Computed values

Experiment gives In0.5Ga0.5P (alloy, F-43m) a band gap of 1.9 eV (298 K, direct, disordered, lattice-matched to GaAs, spectroscopic ellipsometry). With HSEsol, we obtain for CuAu-ordered In0.5Ga0.5P a calculated lowest direct bandgap of 1.771 eV.

With PBE, we obtain for Be2YN2Cl (P-6m2, no. 187) a calculated lowest direct bandgap of 1.634 eV.

In experiments on MgZnO2 (alloy, P63mc), the band gap is 4.5 eV (film). Calculations on MgZnO2 (P3m1) with HSE06 yield a calculated lowest direct bandgap of 3.076 eV.

In the lab, unstrained Mg3As2 (cubic, Ia-3) shows a band gap of 2.6 eV. With PBE, we obtain for Mg3As2 (P-3m1, no. 164) (constrained to the Mg3Sb2 lattice) (remark: doubtful: the gap is so narrow that the bands may be crossed or inverted) a calculated lowest direct bandgap of 0.072 eV.

Calculations on LuH3O3 (P6_3, no. 173) with HSE06@PBE yield a calculated lowest direct bandgap of 5.787 eV.

As measured, unstrained AlAs (F-43m) has a smallest direct gap of 3.13 eV. Calculations on WZ AlAs (ε_biax = -1.5% in the (0001) plane) with PBE0 yield a calculated lowest direct bandgap of 3.562 eV.

With PBE, we obtain for Sr3PbF8 (Cmmm) a calculated lowest direct bandgap of 5.335 eV.

As measured, TlS (α-NaFeO2 type, R-3m) at ambient pressure has an optical gap of 1.0 eV (normal conditions, approximate, optical absorption). Calculations on TlSe-type TlS (external pressure of 4 GPa) with mBJ yield a calculated lowest direct bandgap of 1.353 eV.